Calculated properties

Compound & Symmetry & System & Functional & Remark & Result & experiment \\
\hline
Ag₃In₂ & P3̄m1, #164 & - & r2SCAN & - & volume per atom 21 Å3/atom & - \\
Cu2Ni3Sn2 & C2/m & - & r2SCAN & - & volume per atom 16 Å3/atom & - \\
Ni₈AuCuSn₂ & P3m1, #156 & - & LDA & doubtful: it includes the strain energy of another functional's geometry & formation energy -0.1 eV atom⁻¹ & - \\
Sr₄SnS₅ & I4/m, #87 & - & PBEsol & doubtful & CBM effective mass 0.44 m0 & - \\
IrBiO₄ & C2/c, #15 & - & BEEF-vdW & - & formation energy -0.9 eV atom⁻¹ & - \\
WCo₁₂ & Im3̄, #204 & - & r2SCAN & - & formation energy 0.3 eV atom⁻¹ & - \\
Mg2CdSe3 & C2/m & - & revPBE0 & - & calculated smallest valence-to-conduction band gap at the same k-point 2.433 eV & - \\
A15 Cr₃Pt & - & - & r2SCAN+rVV10 & doubtful: a missing or small moment may come from starting with too little spin, or none & formation energy 0.2 eV atom⁻¹ & - \\
Zn₄S₂SeTe & I4̄2m, #121 & - & r2SCAN & - & calculated smallest valence-to-conduction band gap at the same k-point 1.819 eV & - \\
Ag₄Hg₂Sn₂SOTe₆ & Cm, #8 & - & r2SCAN & - & volume per atom 31 Å3/atom & - \\
MgIn₂ & I4/mmm, #139 & under uniaxial strain of +3% in the [110] direction & vdW-DF-cx & doubtful: the differences between the cells may be largely numerical noise or rounding; without LO-TO splitting & maximum zone-center phonon frequency (no LO-TO splitting) 191 cm⁻¹ & - \\
Ir₃Co₄ & R3m, #160 & under uniaxial strain of -1% in the [11̄00] direction & PBEsol & - & average transverse strain 0.251 % & - \\
CaCoNiGe₂ & I4̄m2, #119 & - & HSE06 & - & density of electronic states g(E) within roughly 0.2 eV on either side of the Fermi level 0.381 states/eV per atom; spin polarisation near the Fermi level 1.81 %; highest spin magnetic moment among all atomic sites 1.655 μ_B & - \\
MoP₂ & C2/m, #12 & under uniaxial strain of +2.4% in the [001] direction & OFR2 & - & density of electronic states g(E) within roughly 0.2 eV on either side of the Fermi level 0.229 states/eV per atom & - \\
TiVO₄ & Pmc2₁, #26 & - & PBEsol & - & volume per atom 11 Å3/atom & - \\
spinel CdGa₂O₄ & Fd3̄m, #227 & at 4 GPa & optB88-vdW & - & calculated smallest valence-to-conduction band gap at the same k-point 1.992 eV & CdGa2O4 (Fd-3m) at ambient pressure: band gap = 3.5 eV (powder, diffuse reflectance) \\